Calculated properties

We ran HSE on Fe3Sn in No. 194 (-0.5% isotropic strain within the (10-10) plane) and found that its density of states within about 0.2 eV of the Fermi level is 0.316 states/eV per atom, its spin polarisation near the Fermi level is -24.31 % and its largest spin moment on one atom is 3.072 μB. Experiment gives unstrained Fe3Sn (P63/mmc) an ordered moment of 2.27 μB (single crystal, for Fe, 2 K, SQUID saturation magnetisation per Fe).

We ran r²SCAN on Ge3Mg2 in No. 12 and found that its volume is 19.2 Å³/atom.

When Al5Cu3NiRh in No. 99 is calculated with MACE-MPA-0 (machine-learned potential), the shear modulus (Hill average) is 52.46 GPa, the Young's modulus (Hill average) is 140.4 GPa, the elastic constant C11 is 174.1 GPa, the elastic constant C12 is 127.8 GPa, the elastic constant C13 is 129.4 GPa and the elastic constant C33 is 183.5 GPa.

We ran GGA-PBEsol on CoNiSi in No. 62 and found that its density of states within about 0.4 eV of the Fermi level is 0.789 states/eV per atom.

We ran GGA-PBEsol on Ge2Mn2Tm in No. 139 (+3% isotropic strain within the (110) plane) and found that its strain normal to the (110) plane is -1.357 %.

When BaO3Sb in No. 221 (under 2 GPa pressure) is calculated with r²SCAN, the density of states within about 0.2 eV of the Fermi level is 0.135 states/eV per atom, the shear modulus (Hill average) is 80.97 GPa, the Young's modulus (Hill average) is 206.5 GPa, the elastic constant C11 is 278.8 GPa, the elastic constant C12 is 90.20 GPa and the elastic constant C44 is 73.12 GPa.

When CoCsS2 in No. 71 is calculated with r²SCAN, the lattice constant a is 5.369 Å, the lattice constant b is 7.181 Å, the lattice constant c is 12.14 Å, the density is 3.633 g/cm³, the mean distance to the nearest neighbour is 2.536 Å and the shortest distance from Co to its first shell of neighbours is 2.210 Å.

When SZr in No. 129 (-3% isotropic strain within the (110) plane) is calculated with GGA-PBEsol, the density of states within about 0.2 eV of the Fermi level is 0.606 states/eV per atom, the mean Fermi velocity is 5.431 10⁵ m/s, the energy relative to the unstrained cell is 38.11 meV/atom and the mean in-plane stress, positive in tension is -12.74 GPa.

When SnPd2SeS2 in C2/m is calculated with HSE (remark: doubtful: it relaxed to a cell whose proportions differ from the given one's by over 8%), the theoretical band gap is 0.89 eV.

We ran PET-MAD-S 1.6 (machine-learned potential) on C2TaZr in No. 12 and found that its volume is 12.0 Å³/atom.

We ran r2SCAN+SOC on AuInSr2 in No. 38 and found that its formation energy is -0.63 eV/atom.

We ran GGA-PBEsol on Co7RuTa4 in No. 10 (+1.2% isotropic strain within the (001) plane) and found that its lattice constant a is 4.828 Å, its lattice constant b is 4.773 Å, its lattice constant c is 6.631 Å, its density is 13.45 g/cm³, its mean distance to the nearest neighbour is 2.473 Å and its shortest distance from Co to its first shell of neighbours is 2.339 Å.